Simulation summary

1. LaCoGe (P4/nmm, no. 129), -2.25% (001) biaxial strain, out-of-plane dimension fixed: mBEEF net magnetic moment μ 0.11 μB per atom
2. Ir2Si (I4/mmm, no. 139), same cell size and shape as Pt2Si: HSEsol calculated E_gap 0.00 eV
3. Ag8Tl (I4/mmm): PET-MAD-S 1.6 (machine-learned potential) (remark: without LO-TO splitting) highest Γ-point phonon frequency 139 1/cm
4. NaCu2VTe4 (P-42m): SCAN volume 31.6 A^3/atom
5. RuCuZn2 (P4/mmm, no. 123): PBEsol ΔHf -0.09 eV/atom
6. CsAsCl6 (F-43m): RS-DDH calculated E_gap 4.58 eV
7. Zr4AsSe5 (C2/m, no. 12), +2.4% equibiaxial strain in (001): optB86b-vdW DOS near EF (about ±0.2 eV) 0.446 states/eV per atom
8. Rh2CoSi (I4/mmm): PBEsol stiffness matrix element C33 337.1 GPa, stiffness matrix element C44 133.3 GPa, Hill-averaged Poisson ratio 0.341, vL (polycrystal) 6.146 km/s, transverse elastic wave velocity in the polycrystal 3.020 km/s, θD from the mean sound velocity 437.3 K
9. VPd4Au3 (Fmmm, no. 69), -1% equibiaxial strain in (001): PBEsol net magnetic moment μ 0.00 μB per atom
10. Ta3MoSi2 (Fmm2, no. 42): PET-MAD-S 1.6 (machine-learned potential) bulk modulus 187 GPa
11. Sc5GaTe4 (I4/m, no. 87): PET-OMat-S (machine-learned potential) (remark: without LO-TO splitting) highest Γ-point phonon frequency 224 1/cm
12. SmMnGe (P4/nmm, no. 129): r2SCAN (remark: doubtful: it includes the strain energy of another functional's geometry) ΔHf -0.46 eV/atom
13. Ga8Pb (I4/mmm, no. 139): PBEsol ΔHf 0.05 eV/atom
14. Fe6Si (R-3m, no. 166): LDA (remark: doubtful: it includes the strain energy of another functional's geometry) ΔHf -0.21 eV/atom
15. Hf4S5Te3 (P3m1): r2SCAN+D3(BJ) ΔHf -1.52 eV/atom
16. VPt3 (Pm-3m, no. 221), +1% equibiaxial strain in (001): r2SCAN net magnetic moment μ 0.34 μB per atom; vs experimental value: unstrained VPt3 (Cu3Au type, Pm-3m): saturation moment per atom = 0.0253 μB (atomically ordered)
17. Ga6AsBi5 (R3, no. 146): r2SCAN volume 30.2 A^3/atom
18. C10H14MgN4O8 (P-1, no. 2), at a pressure of 1 GPa: r2SCAN+D3(BJ) volume 8.7 A^3/atom; vs experimental value: C10H14MgN4O8 (P-1) at ambient pressure: volume = 9.69 Å³/atom (293 K, diffraction)
19. Nb2Re2S5Te3 (P3m1), +1% biaxial strain in the (0001) plane: HSE06+D3(BJ) DOS near EF (about ±0.4 eV) 0.481 states/eV per atom
20. ordered PbS0.25Te0.75 (R3m, no. 160): MACE-MPA-0 (machine-learned potential) volume 35.0 A^3/atom
21. orthorhombic ZnSiN2 (Pna21): HSE06 volume 10.3 A^3/atom
22. Ag9Cu (P4/m, no. 83): PBEsol (remark: without LO-TO splitting) highest Γ-point phonon frequency 182 1/cm
23. Hf2Ta3Al6 (Cmmm): r2SCAN DOS near EF (about ±0.4 eV) 0.476 states/eV per atom
24. Mn3AlB4 (Pmmm, no. 47), -1% equibiaxial strain in (001): r2SCAN+rVV10 (remark: doubtful) strain energy per atom 1.809 meV per atom, direction-averaged in-plane stress σip (positive for tension) -3.609 GPa
25. Pd6NiAg (P4/mmm), +1% uniaxial strain along [001]: WC DOS near EF (about ±0.2 eV) 1.520 states/eV per atom, spin polarisation of the electronic states near the Fermi level -40.11 %, max. atomic spin moment ms 0.788 μ_B
26. Hf5C4O (R-3m), -3% uniaxial strain along [11-20], other dimensions held: r2SCAN DOS near EF (about ±0.2 eV) 0.262 states/eV per atom, σ (uniaxial, tension positive) -15.65 GPa
27. Pb6Cd4Se4TeS5 (Pm): PET-MAD-S 1.6 (machine-learned potential) ΔHf -0.65 eV/atom
28. Au2CdSiS2Se2 (C2, no. 5): HSE06 transverse elastic wave velocity in the polycrystal 1.270 km/s, θD from the mean sound velocity 147.6 K
29. CdPb2SnS4 (C2/m, no. 12), same cell size and shape as MgPb2SnS4: PBEsol calculated Eg^dir 0.493 eV
30. CrIr3 (P6_3/mmc, no. 194), [0001] axis strained uniaxially by +1.5%: LDA (remark: doubtful) strain energy per atom 5.577 meV per atom, σ (uniaxial, tension positive) 9.210 GPa
31. TaS2, two-dimensional (2D) nanosheet: WC DOS near EF (about ±0.2 eV) 0.778 states/eV per atom
32. Ir2CoAl2 (I4/mmm): PET-OMat-S (machine-learned potential) stiffness matrix element C11 92.78 GPa, stiffness matrix element C12 305.8 GPa, stiffness matrix element C13 157.3 GPa, stiffness matrix element C33 304.2 GPa, stiffness matrix element C44 114.6 GPa